Computed values

CdAlSbS (R3m)
functional: HSE06+D3
calculated smallest valence-to-conduction band separation at the same k-point: 1.10 eV
theoretical density: 4.65 g cm⁻³
energy relative to competing phases: 63 meV per atom

triclinic Cu₂Mg(PO₄)₂ (P1)
functional: r²SCAN+U
calculated smallest valence-to-conduction band separation at the same k-point: 2.17 eV

monoclinic Sr₇Mo₄O₁₉ (C2/m)
functional: r²SCANh
calculated smallest valence-to-conduction band separation at the same k-point: 3.32 eV
calculated band gap in the presence of spin-orbit coupling: 3.28 eV
theoretical density: 5.52 g cm⁻³
energy relative to competing phases: 14 meV per atom

monoclinic LiLa₃Ti₂O₉ (P2₁/c)
functional: r²SCANh
calculated smallest valence-to-conduction band separation at the same k-point: 4.44 eV
calculated band gap in the presence of spin-orbit coupling: 4.42 eV
theoretical density: 6.06 g cm⁻³
energy relative to competing phases: -13 meV per atom

monoclinic Sb₂TeS₂ (C2/m)
functional: HSE06
calculated smallest valence-to-conduction band separation at the same k-point: 1.73 eV

tetragonal Ag₄SiO₄ (P4₂/n)
functional: HSE06
calculated smallest valence-to-conduction band separation at the same k-point: 2.41 eV

tetragonal BaCu₂S₂ (I4₁/amd)
functional: HSE06
calculated smallest valence-to-conduction band separation at the same k-point: 2.71 eV
calculated band gap in the presence of spin-orbit coupling: 2.69 eV
experiment: BaCu2S2 (α, Pnma): band gap = 2.3 eV

BaSc2(SeO3)4 (P-1)
functional: r²SCANh
calculated smallest valence-to-conduction band separation at the same k-point: 5.45 eV
theoretical density: 4.07 g cm⁻³
energy relative to competing phases: -21 meV per atom

monoclinic LuTaO₄ (P2/c)
functional: HSE06
calculated smallest valence-to-conduction band separation at the same k-point: 6.16 eV
calculated band gap in the presence of spin-orbit coupling: 6.02 eV
theoretical density: 9.39 g cm⁻³
energy relative to competing phases: -60 meV per atom
experiment: LuTaO4 (phase not stated): density = 9.75 g/cm³

rhombohedral ordered Ga₀.₅Al₀.₅Sb (R3m)
functional: HSEsol
calculated smallest valence-to-conduction band separation at the same k-point: 1.04 eV
calculated band gap in the presence of spin-orbit coupling: 0.81 eV
theoretical density: 4.97 g cm⁻³
energy relative to competing phases: 3 meV per atom

tetragonal BaAu₂S₂ (I4₁/amd)
functional: HSEsol
calculated smallest valence-to-conduction band separation at the same k-point: 2.36 eV
theoretical density: 7.56 g cm⁻³
energy relative to competing phases: -55 meV per atom
experiment: optical gap = 2.49 eV (at an unstated temperature)

Cd2ZnSe3 (Imm2)
functional: HSE06
calculated smallest valence-to-conduction band separation at the same k-point: 1.67 eV
calculated band gap in the presence of spin-orbit coupling: 1.55 eV
experiment: Cd2ZnSe3 (alloy, P63mc): band gap = 1.99 eV (295 K, photoluminescence)

γ-Ca₂SiO₄ (Pnma)
functional: r2SCAN
calculated smallest valence-to-conduction band separation at the same k-point: 4.93 eV

zinc-blende CdTe
functional: r²SCANh
calculated smallest valence-to-conduction band separation at the same k-point: 1.65 eV
theoretical density: 5.66 g cm⁻³
experiment: band gap = 1.43 eV (zincblende, 298 K), density = 5.87 g/cm³ (zincblende)

orthorhombic LiTaO₃ (Pnma)
functional: HSE06
calculated smallest valence-to-conduction band separation at the same k-point: 4.27 eV
calculated band gap in the presence of spin-orbit coupling: 4.27 eV
experiment: LiTaO3 (R3c): smallest direct gap = 4.9 eV (298 K), band gap = 4.8 eV

M-TbTaO₄
functional: HSE06
remark: 4f levels left out
calculated smallest valence-to-conduction band separation at the same k-point: 5.90 eV
experiment: band gap = 4.0 eV (optical transmittance)

monoclinic NaAgV₂O₄F₄ (P2/c)
functional: HSE06
calculated smallest valence-to-conduction band separation at the same k-point: 3.15 eV

trigonal BiAlTeO₆ (P3̄1c)
functional: r²SCAN+rVV10
calculated smallest valence-to-conduction band separation at the same k-point: 3.17 eV

ErOBr (P4/nmm)
functional: HSE06+D3
remark: 4f levels left out
calculated smallest valence-to-conduction band separation at the same k-point: 5.50 eV
calculated band gap in the presence of spin-orbit coupling: 5.36 eV

tetragonal AgGaTe₂ (I4̄2d)
functional: HSE06
calculated smallest valence-to-conduction band separation at the same k-point: 1.23 eV
experiment: band gap = 1.32 eV (chalcopyrite, 298 K, direct)

Sr(SH)I (Pnma)
functional: HSE06+D3
calculated smallest valence-to-conduction band separation at the same k-point: 4.07 eV
theoretical density: 4.14 g cm⁻³
energy relative to competing phases: 18 meV per atom

trigonal PbAlIO₆ (P312)
functional: HSE06
calculated smallest valence-to-conduction band separation at the same k-point: 3.49 eV
calculated band gap in the presence of spin-orbit coupling: 3.19 eV

monoclinic La₂MgTiO₆ (P2₁/c)
functional: HSE06
calculated smallest valence-to-conduction band separation at the same k-point: 5.01 eV
calculated band gap in the presence of spin-orbit coupling: 4.99 eV
theoretical density: 6.10 g cm⁻³
energy relative to competing phases: -7 meV per atom

tetragonal LiAlO₂ (P4₁2₁2)
functional: HSE06
calculated smallest valence-to-conduction band separation at the same k-point: 6.55 eV

ZnTe (F-43m)
functional: PBE0
calculated smallest valence-to-conduction band separation at the same k-point: 2.78 eV
theoretical density: 5.53 g cm⁻³
energy relative to competing phases: -425 meV per atom
experiment: band gap = 2.39 eV (2 K), density = 5.72 g/cm³ (zincblende, 300 K)

cubic Zn₃BeSe₄ (P4̄3m)
functional: HSE06
calculated smallest valence-to-conduction band separation at the same k-point: 2.99 eV
calculated band gap in the presence of spin-orbit coupling: 2.85 eV

Cd2Sn2As3P (C2)
functional: HSEsol
calculated smallest valence-to-conduction band separation at the same k-point: 0.50 eV
theoretical density: 5.57 g cm⁻³
energy relative to competing phases: 2 meV per atom

tetragonal Al₂TeSe₂ (I4₁md)
functional: HSE06
calculated smallest valence-to-conduction band separation at the same k-point: 3.39 eV

orthorhombic Ag₂PdO₂ (Immm)
functional: HSE06
calculated smallest valence-to-conduction band separation at the same k-point: 2.24 eV

orthorhombic AgCdAlTe₃ (C222)
functional: HSE06
calculated smallest valence-to-conduction band separation at the same k-point: 1.59 eV
theoretical density: 5.41 g cm⁻³
energy relative to competing phases: 16 meV per atom

orthorhombic ordered As₂Se₁.₅S₁.₅ (Pmc2₁)
functional: HSE06+D3
calculated smallest valence-to-conduction band separation at the same k-point: 1.32 eV
calculated band gap in the presence of spin-orbit coupling: 1.21 eV
theoretical density: 4.92 g cm⁻³
energy relative to competing phases: 47 meV per atom
experiment: As2Se1.5S1.5 (amorphous): optical gap = 2.0 eV, density = 3.92 g/cm³

monoclinic Cu₂MoO₅ (C2/m)
functional: HSE06
calculated smallest valence-to-conduction band separation at the same k-point: 3.16 eV